First-principles data

Crystal	Space group	Case	Method	Remark	Result	measured
rhombohedral Ge3C	R3m	-	GFN1-xTB (tight binding)	-	density of states within about 0.2 eV of the Fermi level 0.125 states/eV per atom; shear modulus (Hill average) 29.18 GPa; Young's modulus (Hill average) 79.29 GPa; elastic constant C11 118.1 GPa; elastic constant C12 87.05 GPa; elastic constant C13 60.15 GPa	-
orthorhombic SrYAgSSe2	Cmcm	-	PBEsol	-	mean electron mass 0.64 electron masses	-
orthorhombic Cu2ZnGeS2Se2	Fmm2	-	r2SCAN	-	lattice constant a 7.619 Å; lattice constant b 7.724 Å; lattice constant c 10.92 Å; density 5.036 g/cm³; mean distance to the nearest neighbour 2.312 Å	-
hexagonal CsScS2	P63/mmc	-	LDA	-	lowest optical phonon at the zone centre (negative if imaginary) 53.04 cm⁻¹; mean electronic relative permittivity 6.433; long-wavelength refractive index (mean over directions) 2.536; birefringence (extraordinary less ordinary index) -0.221	-
orthorhombic CdAlInO4	Imma	-	HSE06	-	shear modulus (Hill average) 65.27 GPa; Young's modulus (Hill average) 172.9 GPa; highest zone-centre vibration of the computed cell 679.6 cm⁻¹; energy of mixing from CdAl2O4 and CdIn2O4 in the Fd-3m structure 36.74 meV/atom; Poisson's ratio (Hill average) 0.324; longitudinal speed of sound in a polycrystal 6.331 km/s	-
tetragonal YAu2In	I4/mmm	-	r2SCAN	-	density of states within about 0.4 eV of the Fermi level 0.382 states/eV per atom; highest zone-centre vibration of the computed cell 163.4 cm⁻¹	-
ottemannite (Sn2S3)	Pnma	under uniaxial strain of +0.5% in the [010] direction	r2SCAN	without LO-TO splitting	top optical phonon 318 cm⁻¹	-
tetragonal Y3Au2Si	P4/mmm	lattice parameters set to Y3Au2Ga values	MN15-L	-	density of states within about 0.2 eV of the Fermi level 0.796 states/eV per atom	-
ZnLaYAl	F-43m	-	PET-MAD-S 1.6 (machine-learned potential)	without LO-TO splitting	top optical phonon 201 cm⁻¹	-
hexagonal Al3PAs2	P63mc	under uniaxial strain of -2% in the [1-100] direction	r2SCAN	-	lattice constant a 3.904 Å; lattice constant c 19.58 Å; density 3.320 g/cm³; mean distance to the nearest neighbour 2.400 Å; shortest distance from As to its first shell of neighbours 2.420 Å; longest distance from As to its first shell of neighbours 2.462 Å	-
MgCd2Zn4O7	Cm	-1% biaxial strain in the (001) plane	optB88-vdW	-	computed band gap 0.81 eV	-
AlBiSe	P21/m	+2.4% uniaxial strain along [010]	r2SCAN+D3(BJ)	-	lowest optical phonon at the zone centre (negative if imaginary) 49.71 cm⁻¹	-
monoclinic Ag3As11	Cm	+2% isotropic strain within the (001) plane	PBEsol	-	lowest optical phonon at the zone centre (negative if imaginary) 37.82 cm⁻¹	-
hexagonal AgAlO2	P63/mmc	-	PBEsol	without LO-TO splitting	top optical phonon 782 cm⁻¹	AgAlO2 (3-layer polytype, R-3m): highest zone-centre phonon = 711 cm⁻¹ (powder, Raman)
hexagonal ZnTi	P-6m2	-	r2SCAN	-	resistivity times mean free path, ρλ (along c) 54.57 10⁻¹⁶ Ω m²	-
NaLiSe	F-43m	-	PBEsol	-	computed band gap 2.49 eV	-